First-principles data

HSE06 run on orthorhombic BaCaZnSb2 [Cmc21, No. 36], neutral vacancy on the antimony sublattice (8-fold site), calculated in a cell of 30 atoms finished: calculated largest spacing between adjacent energy levels near the Fermi level = 0.657 eV, calculated occupied-unoccupied gap = 0.000 eV
HISS run on monoclinic Ba2SiSe5 [Cm, No. 8], neutral vacancy on the selenium sublattice (site 3 of 4), calculated in a cell of 32 atoms finished: calculated largest spacing between adjacent energy levels near the Fermi level = 2.432 eV, calculated occupied-unoccupied gap = 2.432 eV
HSE06+D3(BJ) run on rhombohedral gallium(II) sulfide (GaS) [R-3m, No. 166] finished: calculated largest spacing between adjacent energy levels near the Fermi level = 2.449 eV, calculated occupied-unoccupied gap = 2.449 eV [experimental value: GaS (3-layer polytype, R-3m): band gap = 2.55 eV (film, room-temperature photoluminescence)]
DSH run on triclinic Cs2SbSnH [P-1, No. 2], neutral antimony self-interstitial, calculated in a cell of 30 atoms (remark: doubtful) finished: calculated largest spacing between adjacent energy levels near the Fermi level = 0.780 eV
HSE06 run on orthorhombic Mg3Zn4O7 [Imm2, No. 44], magnesium-site calcium (site 2 of 2), 1 of 6 replaced finished: calculated largest spacing between adjacent energy levels near the Fermi level = 3.361 eV, calculated occupied-unoccupied gap = 3.361 eV
MS1 run on Bi3AsSe3 [P21/m] finished: calculated largest spacing between adjacent energy levels near the Fermi level = 0.530 eV, calculated occupied-unoccupied gap = 0.530 eV
LDA run on trigonal Al2PAs [P3m1, No. 156], aluminum-site silicon (site 5 of 8), 1 of 32 replaced (remark: doubtful: the moment doesn't fit the electron count, so bands are partly filled on this k-mesh) finished: calculated largest spacing between adjacent energy levels near the Fermi level = 0.630 eV, calculated occupied-unoccupied gap = 0.000 eV
r²SCAN run on In2GaP2As [Cm], neutral P-on-As antisite, 36-atom cell finished: calculated largest spacing between adjacent energy levels near the Fermi level = 0.880 eV, calculated occupied-unoccupied gap = 0.880 eV
HSE06 run on monoclinic Y6ScInN8 [P2/m, No. 10] finished: calculated largest spacing between adjacent energy levels near the Fermi level = 1.430 eV, calculated occupied-unoccupied gap = 1.430 eV
HSE06 run on Sc2InGaN4 [Pmmm], O substituting for N (next to 2 In and 4 Sc), 1 in 16 finished: calculated largest spacing between adjacent energy levels near the Fermi level = 1.157 eV, calculated occupied-unoccupied gap = 0.000 eV
DSH run on monoclinic AlB2P2As [P21, No. 4], neutral vacancy on the phosphorus sublattice (next to 4 B), calculated in a cell of 48 atoms finished: calculated largest spacing between adjacent energy levels near the Fermi level = 0.308 eV, calculated occupied-unoccupied gap = 0.308 eV, total magnetic moment per cell = 1 μB, largest atomic spin magnetic moment = 0.303 μB
r²SCAN run on tetragonal AgCu2BiF8 [I-4, No. 82], neutral vacancy on the fluorine sublattice (site 1 of 2), calculated in a cell of 24 atoms finished: calculated largest spacing between adjacent energy levels near the Fermi level = 1.928 eV, calculated occupied-unoccupied gap = 0.000 eV
rev-vdW-DF2 run on monoclinic Nb2GeO6 [Cc, No. 9], niobium-site bismuth (site 2 of 2), 1 of 8 replaced finished: calculated largest spacing between adjacent energy levels near the Fermi level = 2.131 eV, calculated occupied-unoccupied gap = 2.131 eV
r2SCAN+rVV10 run on orthorhombic Cs2Pt2NiSe4 [Fmmm, No. 69] finished: calculated largest spacing between adjacent energy levels near the Fermi level = 1.011 eV, calculated occupied-unoccupied gap = 1.011 eV
r²SCAN run on thortveitite-type scandium pyrogermanate [C2/m, No. 12], germanium-site selenium, 1 of 8 replaced finished: calculated largest spacing between adjacent energy levels near the Fermi level = 3.906 eV, calculated occupied-unoccupied gap = 3.906 eV
LDA run on orthorhombic MgSnPAs [I212121, No. 24], arsenic-site germanium, 1 of 8 replaced finished: calculated largest spacing between adjacent energy levels near the Fermi level = 0.440 eV, calculated occupied-unoccupied gap = 0.000 eV
HSE06 run on monoclinic rhenium triiodide (ReI3) [P21/m, No. 11], iodine-site chlorine (site 3 of 6), 1 of 18 replaced finished: calculated largest spacing between adjacent energy levels near the Fermi level = 1.339 eV, calculated occupied-unoccupied gap = 1.339 eV
r2SCANh run on rhombohedral RbAu3Si [R3, No. 146], silicon-site germanium, 1 of 7 replaced (remark: doubtful) finished: calculated largest spacing between adjacent energy levels near the Fermi level = 0.449 eV, calculated occupied-unoccupied gap = 0.449 eV
optB88-vdW run on γ-yttrium disilicate, oxygen-site sulfur (site 3 of 4), 7.14% S doping finished: calculated largest spacing between adjacent energy levels near the Fermi level = 4.395 eV, calculated occupied-unoccupied gap = 4.395 eV
B3PW91 run on monoclinic In2Al5As7 [Cm, No. 8], neutral indium-on-arsenic antisite (site 7 of 7), calculated in a cell of 42 atoms (remark: doubtful) finished: calculated largest spacing between adjacent energy levels near the Fermi level = 0.881 eV
r2SCAN+rVV10 run on monoclinic GeCu2O4 [C2/c, No. 15] finished: calculated largest spacing between adjacent energy levels near the Fermi level = 0.943 eV, calculated occupied-unoccupied gap = 0.943 eV
HSE06 run on germanium telluride (GeTe), two-dimensional crystal finished: calculated largest spacing between adjacent energy levels near the Fermi level = 1.794 eV, calculated occupied-unoccupied gap = 1.794 eV
PBEsol run on monoclinic BaCO3 [P21/m], neutral O vacancy (site 1 of 2), 40-atom cell finished: calculated largest spacing between adjacent energy levels near the Fermi level = 2.954 eV, calculated occupied-unoccupied gap = 2.954 eV
r²SCAN run on WMo2Se2Te4 [P-6m2], neutral H interstitial, 36-atom cell finished: calculated largest spacing between adjacent energy levels near the Fermi level = 0.606 eV, calculated occupied-unoccupied gap = 0.000 eV
HSE06 run on paratellurite (tellurium dioxide), tellurium-site bismuth, 1 of 8 replaced finished: calculated largest spacing between adjacent energy levels near the Fermi level = 3.530 eV, calculated occupied-unoccupied gap = 0.000 eV, total magnetic moment per cell = 1 μB, largest atomic spin magnetic moment = 0.076 μB [experimental value: undoped TeO2 (P41212): band gap = 3.58 eV (powder, 295 K, diffuse reflectance)]
HSE06 run on zircon (ZrSiO4) finished: calculated largest spacing between adjacent energy levels near the Fermi level = 6.469 eV, calculated occupied-unoccupied gap = 6.469 eV [experimental value: band gap = 7.1 eV (estimate from synchrotron-excited luminescence spectra)]
PBE0 run on MgZnGe3O8 [Cm] finished: calculated largest spacing between adjacent energy levels near the Fermi level = 5.537 eV, calculated occupied-unoccupied gap = 5.537 eV
HSE06 run on monoclinic SrMoGeO5 [C2/c, No. 15], neutral vacancy on the germanium sublattice, calculated in a cell of 32 atoms finished: calculated largest spacing between adjacent energy levels near the Fermi level = 1.978 eV, calculated occupied-unoccupied gap = 0.721 eV, largest atomic spin magnetic moment = 0.792 μB
rev-vdW-DF2 run on MgSnO2 [Aem2], neutral F interstitial, 32-atom cell finished: calculated largest spacing between adjacent energy levels near the Fermi level = 1.395 eV, calculated occupied-unoccupied gap = 0.000 eV
HSE06 run on orthorhombic InGa4AlP6 [Pmm2, No. 25] finished: calculated largest spacing between adjacent energy levels near the Fermi level = 2.196 eV, calculated occupied-unoccupied gap = 2.196 eV
GW (G0W0@r2SCAN) run on rhombohedral Y3ScO6 [R-3, No. 148], oxygen-site phosphorus (site 2 of 2), 1 of 24 replaced finished: calculated largest spacing between adjacent energy levels near the Fermi level = 2.690 eV, calculated occupied-unoccupied gap = 2.048 eV
SCAN+rVV10 run on monoclinic In2Ga2PAs3 [Pm, No. 6], neutral vacancy on the indium sublattice (site 3 of 4), calculated in a cell of 32 atoms finished: calculated largest spacing between adjacent energy levels near the Fermi level = 0.221 eV, calculated occupied-unoccupied gap = 0.000 eV